DFT results

PBE+D3(BJ) gives a two-dimensional crystal of HfSe₄Zr [P2₁/m, No. 11] (thickness of 2 layers) an electron affinity χ of 5.2 eV.
non-SCC DFTB (tight binding) predicts that CSi₂ [Imma, No. 74] (remark: doubtful: it relaxed to a cell whose proportions differ from the given one's by over 8%) has a V/N of 15 Å^3/atom.
PBE+D4 gives a two-dimensional crystal of delta-GaSe [P6₃mc, No. 186] (1 layer thick) a calculated min. direct gap of 2.150 eV. Measurements on GaSe (P63mc) find a band gap of 2.3 eV (film, 3 layers, 77 K, scanning tunnelling spectroscopy).
DFT-LDA gives a neutral Ge interstitial in GeBi2Se4 [R3m] (28-atom cell, from the pure elements) (remark: doubtful: it includes the strain energy of another functional's geometry) an E_f of 0.7 eV.
r2SCAN meta-GGA gives cubic Laves phase Au₂Na a density of electronic states g(E) within roughly 0.4 eV on either side of the Fermi level of 0.252 states/eV per atom.
PET-OMat-S (machine-learned potential) predicts that Sc6B2TlSn [Fm-3m] has a V/N of 20 Å^3/atom.
EAM (force field) predicts that CoNi₃Pt₂ [C2/m, No. 12] has a V/N of 12 Å^3/atom.
DFT (PBE) predicts that AuCd-type MoPt(100) surface (d_slab = 6.7 Å) has an average nearest-neighbor distance of 2.705 Å, a film thickness measured between the outermost atomic centers of 4.435 Å and a shortest nearest-neighbor distance of 2.676 Å.